At the LDA level, MgGeO₂ (Amm2, No. 38) shows a calculated E_gap of 0.00 eV.
According to HSE06@PBE, Cs₂Au₂I₃Cl₃ (Fmm2, No. 42) (+2.4% uniaxial strain along [001], other dimensions held) has a calculated E_gap of 1.04 eV.
At the PBEsol level, HfSiO₄ (P4̄m2, No. 115) (remark: doubtful) shows a calculated E_gap of 2.31 eV. Experiment gives HfSiO4 (amorphous) a band gap of 6.0 eV.
At the HSE06@PBE level, tetragonal HfO₂ (at 5 GPa) shows a calculated E_gap of 6.46 eV. When HfO2 (phase not stated) at ambient pressure is measured, the band gap is 6.0 eV.
According to PBE, a two-dimensional crystal of PtSSe has a calculated E_gap of 1.49 eV.
At the HSE06+D3(BJ)-ATM level, SnHf₂O₆ (C2, No. 5) shows a calculated E_gap of 5.30 eV.
According to HSEsol, a two-dimensional crystal of CoPS₃ has a calculated E_gap of 0.00 eV.
According to HSE06@PBE, Mg₂CdZn₃O₆ (P3m1, No. 156) (+2% biaxial strain in the (11-20) plane) has a calculated E_gap of 2.57 eV.
According to r2SCAN0, tetragonal PbTiO3 (P4mm) (+3% biaxial strain in the (110) plane, other dimensions held) has a calculated E_gap of 4.02 eV.
At the HSE06@PBE level, gamma-Zn₃P₂O₈ (+2% uniaxial strain along [010], other dimensions held) shows a calculated E_gap of 5.62 eV.
At the HSE06@PBE level, AsF₅ (I4/m, No. 87) shows a calculated E_gap of 6.24 eV.
According to revPBE+D3(BJ), monoclinic Na₂CO₃ (-1.5% biaxial strain in the (001) plane) has a calculated E_gap of 4.51 eV.
At the r2SCAN level, WRe (Cmmm, No. 65) (+2% biaxial strain in the (100) plane) shows a calculated E_gap of 0.00 eV.
At the PBEsol level, TiCrSb₂ (P3̄m1, No. 164) shows a calculated E_gap of 0.00 eV.
At the LDA level, Sb2SeTe2 (C2/m) (remark: doubtful: so small a gap may close between the k-points) shows a calculated E_gap of 0.02 eV. Experiment gives Sb2SeTe2 (alloy, R-3m) a band gap of 0.24 eV (300 K, infrared transmission).
At the HSE06 level, half-Heusler LiZnP (on the lattice of LiZnAs) shows a calculated E_gap of 2.01 eV. In the lab, unstrained LiZnP (half-Heusler, F-43m) shows a band gap of 2.04 eV.
According to HSE06, NaLi₂H₃ (P3̄m1, No. 164) (+1% uniaxial strain along [11-20]) has a calculated E_gap of 4.80 eV.
At the PBE level, Lu2ScInN4 (I-4m2) (-2.25% biaxial strain in the (110) plane) shows a calculated E_gap of 0.44 eV.
According to PBEsol, Ti₂BiAlO₆ (P4/mmm, No. 123) (at 2.5 GPa) has a calculated E_gap of 0.00 eV.
At the PBE level, Hf₂PtNiGe₂ (P4̄m2, No. 115) shows a calculated E_gap of 0.25 eV.
At the HSE06@PBE level, corderoite (Hg3S2Cl2) (I213) (at 1 GPa) shows a calculated E_gap of 3.03 eV. Experiment gives Hg3S2Cl2 (I213) at ambient pressure a band gap of 2.56 eV (indirect).
According to GFN1-xTB (tight binding), a sheet of Pt2SSe3 (-2% biaxial strain in its plane) has a calculated E_gap of 1.01 eV.
At the r2SCAN level, TiNbC₂ (P4/mmm, No. 123) (at 4.5 GPa) shows a calculated E_gap of 0.00 eV.
At the revTPSS level, Ta₂O₅ (Pmm2, No. 25) shows a calculated E_gap of 2.02 eV. As measured, Ta2O5 (phase not stated) has a band gap of 3.85 eV (crystalline).